DFT results

Task: estimate the revPBE+D3 result for indium phosphide (InP).
Answer: unit-cell parameter a 5.871 angstrom
In experiments on it, a = 5.869 Å (zincblende, table headed low temperature).

Task: estimate the r2SCAN meta-GGA result for RuO2 [P42/mnm].
Answer: unit-cell parameter a 4.496 angstrom
When RuO2 (P42/mnm) is measured, a = 4.51, c = 3.11 Å (tetragonal).

Task: estimate the optB88-vdW result for rubidium gold chloride (RbAuCl₄) [C2/c, no. 15].
Answer: unit-cell parameter a 12.211 angstrom, cell length b 5.782 angstrom, lattice parameter c 9.908 angstrom and angle β between lattice vectors a and c 101.36 deg
Measurements on it find b = 5.902 Å (crystal structure determination, on the paper's own axes).

Q: What does HSE06+D3 give for La₃Ni intermetallic [Pnma, no. 62]?
A: The unit-cell parameter a is 6.919 angstrom, the cell length b is 9.930 angstrom and the lattice parameter c is 6.511 angstrom.

Q: What does DFT (PBEsol) give for Sr₃Cu₂Sc₂O₅S₂ [I4/mmm, no. 139]?
A: The unit-cell parameter a is 4.041 angstrom and the lattice parameter c is 25.603 angstrom.
In experiments on it, a = 4.076, c = 25.985 Å (diffraction).

Q: What does vdW-DF2 give for Ba2BiInSe5 [Cmc21]?
A: The unit-cell parameter a is 4.480 angstrom, the cell length b is 19.973 angstrom and the lattice parameter c is 13.686 angstrom.
Experimentally, Ba2BiInSe5 (Cmc21) has a = 4.328, b = 19.117, c = 13.181 Å (293 K, diffraction, on the paper's own axes).

Q: What does OFR2 give for wurtzite CuH?
A: The unit-cell parameter a is 2.816 angstrom and the lattice parameter c is 4.518 angstrom.
Experiment gives it a = 2.893, c = 4.614 Å (diffraction).

Task: estimate the r²SCAN+rVV10 result for rock-salt LiI.
Answer: unit-cell parameter a 5.964 angstrom
Experiment gives it a = 6 Å (rock salt, X-ray diffraction).

Task: estimate the LAK result for cubic Sc₂O₃ [Ia-3, no. 206].
Answer: unit-cell parameter a 9.903 angstrom
As measured, it has a = 9.846 Å.

Q: What does SCAN give for scandium chromium oxide (Sc₃CrO₆) [R-3, no. 148]?
A: The unit-cell parameter a is 8.754 angstrom and the lattice parameter c is 10.199 angstrom.
In experiments on it, a = 8.82, c = 10.22 Å.

Task: estimate the vdW-DF3-opt2 result for Rh₂VSn intermetallic [I4/mmm, no. 139].
Answer: unit-cell parameter a 4.045 angstrom and lattice parameter c 7.365 angstrom
Experimentally, Rh2VSn (I4/mmm) has a = 4.062, c = 7.291 Å (diffraction).

Task: estimate the RPBE result for cyclohexasulfur (S) (remark: it relaxed far from the starting structure).
Answer: unit-cell parameter a 12.538 angstrom and lattice parameter c 6.228 angstrom
Experiment gives S (R-3) a = 10.818, c = 4.28 Å.

Q: What does HSE06+D3 give for palladium hydride (PdH) [Fm-3m, no. 225]?
A: The unit-cell parameter a is 4.029 angstrom.
Experimentally, PdH (Fm-3m) has a = 4.09 Å (powder, 77 K).

Task: estimate the SCAN result for B1 AgCl.
Answer: unit-cell parameter a 5.528 angstrom
When AgCl (Fm-3m) is measured, a = 5.547 Å (sodium chloride structure).

Q: What does r²SCAN0 give for cubic AlP?
A: The unit-cell parameter a is 5.463 angstrom.
In the lab, it shows a = 5.46 Å (300 K).

Q: What does r²SCAN+rVV10 give for cesium lutetium sulfide (CsLu₇S₁₁) [Cmce, no. 64]?
A: The unit-cell parameter a is 15.157 angstrom, the cell length b is 13.294 angstrom and the lattice parameter c is 18.701 angstrom.
Experiment gives CsLu7S11 (Cmce) a = 15.228, b = 13.357, c = 18.777 Å (293 K, diffraction, on the paper's own axes).